{"formula": "In3Ga", "sg": "Cmmm", "case": "at 3 GPa", "xc": "PBE", "volume per atom [A^3/atom]": 23.8}
{"formula": "Mg2CdZnO4", "sg": "R-3m", "xc": "MACE-MPA-0 (machine-learned potential)", "volume per atom [A^3/atom]": 10.7}
{"formula": "MgZn2O3", "sg": "Imm2", "case": "at 15 GPa", "xc": "PBE", "volume per atom [A^3/atom]": 11.2}
{"formula": "AgAlOSe", "sg": "Pmm2", "xc": "PBE+D3(BJ)", "volume per atom [A^3/atom]": 23.8}
{"formula": "PtCuSn2", "sg": "Pnnm", "case": "+1.5% biaxial strain in the (001) plane", "xc": "PET-OMAD-S (machine-learned potential)", "volume per atom [A^3/atom]": 19.4}
{"formula": "Mn9InGa2", "sg": "P-62m", "xc": "PET-OMat-S (machine-learned potential)", "volume per atom [A^3/atom]": 12.7}
{"formula": "SnGe3", "sg": "P6_3mc", "case": "+3% uniaxial strain along [0001]", "xc": "LDA", "volume per atom [A^3/atom]": 25.8}
{"formula": "karelianite (vanadium(III) oxide)", "xc": "PBE", "volume per atom [A^3/atom]": 9.8, "experimental value": "volume 9.91 Å³/atom (diffraction)"}
{"formula": "MnCo4Ni3", "sg": "P-4m2", "xc": "PET-OMat-S (machine-learned potential)", "volume per atom [A^3/atom]": 11.1}
{"formula": "Al2AsSb", "sg": "P3m1", "xc": "PBEsol", "volume per atom [A^3/atom]": 25.9}
{"formula": "TiGeSiO6", "sg": "P2", "case": "-3.6% uniaxial strain along [001]", "xc": "rigid-ion Morse (force field)", "volume per atom [A^3/atom]": 16.4}
{"formula": "Cs3RbCl4", "sg": "I4/mmm", "xc": "PET-OMat-S (machine-learned potential)", "volume per atom [A^3/atom]": 36.1}
{"formula": "zinc-blende beryllium oxide", "xc": "WC", "volume per atom [A^3/atom]": 6.9, "experimental value": "BeO (P63mc): volume 6.90 Å³/atom (diffraction)"}
{"formula": "CsRbSnI6", "sg": "F-43m", "xc": "PBE", "volume per atom [A^3/atom]": 47.5}
{"formula": "BaNi2P2", "sg": "I4/mmm", "xc": "PBEsol", "volume per atom [A^3/atom]": 17.7}
{"formula": "TeMoO6", "sg": "P2_1/m", "xc": "rVV10", "volume per atom [A^3/atom]": 12.8}